crystal & symmetry & case & experimental value & method & remark & volume [Å³/atom] \\
\hline
MgCuAgHfTe$_{4}$ & I$\bar{4}$ & - & - & r2SCAN meta-GGA & - & 31.6 \\
LiGaSn & Fmmm & - & - & HSE06 hybrid DFT & - & 21.8 \\
Mg$_{3}$Cd$_{2}$HgS$_{6}$ & P3m1 & - & - & PET-MAD-S 1.6 (machine-learned potential) & - & 24.2 \\
GaAlNP & R3m & - & - & r2SCAN meta-GGA & - & 15.5 \\
Rb$_{2}$InBiIBr$_{5}$ & P1 & - & - & r2SCAN meta-GGA & - & 41.5 \\
Cd6SSe2Te3 & Pm & - & - & r2SCAN meta-GGA & - & 31.2 \\
ordered AlAs$_{0.5}$Sb$_{0.5}$ & Pmm2 & - & - & DFT-LDA & - & 25.3 \\
MnFe$_{2}$Ni & P4/mmm & external pressure of 2.5 GPa & - & r2SCAN meta-GGA & - & 12.1 \\
FeRhNi4 & Amm2 & - & - & HISS & doubtful & 12.6 \\
scheelite-type BiAsO$_{4}$ & - & (110)-plane biaxial strain: -1.5% & unstrained BiAsO4 (I41/a): volume 12.58 Å³/atom (diffraction) & DFT-LDA & - & 12.3 \\
Cs3KH4 & Cmmm & - & - & AM05 & - & 30.4 \\
Sr$_{2}$YAgTe$_{4}$ & P2/m & - & - & DFT (PBEsol) & - & 31.7 \\
HfAlSe & P4/nmm & - & - & MACE-MPA-0 (machine-learned potential) & - & 19.4 \\
ordered Ga$_{0.75}$Al$_{0.25}$P$_{0.25}$Sb$_{0.75}$ & Cm & (010)-plane biaxial strain: -2% & - & r2SCAN meta-GGA & - & 25.9 \\
15R-SiC & - & -0.8% strain applied along the [11$\bar{2}$0] axis & unstrained SiC (P3m1): volume 10.35 Å³/atom (diffraction) & non-SCC DFTB (tight binding) & - & 10.5 \\
TiGeO$_{4}$ & I$\bar{4}$m2 & - & - & SCAN+rVV10 & - & 10.9 \\
Ti$_{2}$AgAl$_{3}$ & Cmmm & (010)-plane biaxial strain: +0.75% & - & EAM (force field) & doubtful: it relaxed to a cell whose proportions differ from the given one's by over 8% & 17.5 \\
Ti$_{3}$InO & Cmmm & - & - & MACE-MPA-0 (machine-learned potential) & - & 15.3 \\
V6RhNi & Pm-3 & - & - & DFT-LDA & - & 12.4 \\
ordered K$_{0.5}$Na$_{0.5}$NbO$_{3}$ & R3m & - & - & MACE-MPA-0 (machine-learned potential) & - & 13.4 \\
SnZrICl$_{5}$ & P1 & - & - & PET-OMAD-S (machine-learned potential) & - & 30.0 \\
HfSiO$_{4}$ & I4$_{1}$/amd & external pressure of 10 GPa & HfSiO4 (I41/amd) at ambient pressure: volume 10.73 Å³/atom (diffraction) & WC & - & 10.3 \\
Ta$_{2}$W$_{3}$CN$_{4}$ & P$\bar{6}$m2 & - & - & BEEF-vdW & - & 10.8 \\
WSiGe & P3$_{2}$12 & - & - & r2SCAN meta-GGA & - & 14.2 \\
Nb$_{2}$V$_{3}$Al & R$\bar{3}$m & (11$\bar{2}$0)-plane biaxial strain: +2.4% & - & HSE06 hybrid DFT & - & 15.3 \\
YNiInSi2 & I-4m2 & - & - & LAK & - & 18.1 \\
WAlO$_{4}$ & Cmmm & - & WAlO4 (C2/m): volume 9.78 Å³/atom (diffraction) & DFT-LDA & - & 9.7 \\
LaZnSn$_{2}$ & P4/nmm & - & - & SevenNet-0 (machine-learned potential) & - & 26.3 \\
RuIrGa2 & P4/mmm & - & - & PET-MAD-S 1.6 (machine-learned potential) & - & 13.6 \\
Cu$_{3}$PtNi$_{2}$ & P3m1 & - & - & HSEsol & - & 12.1 \\
wurtzite BeSe & P63mc & -1.5% biaxial strain in the (11-20) plane & - & GFN1-xTB (tight binding) & - & 16.6 \\
Li2CdSiS3Te & Cm & - & - & r2SCAN meta-GGA & - & 22.7 \\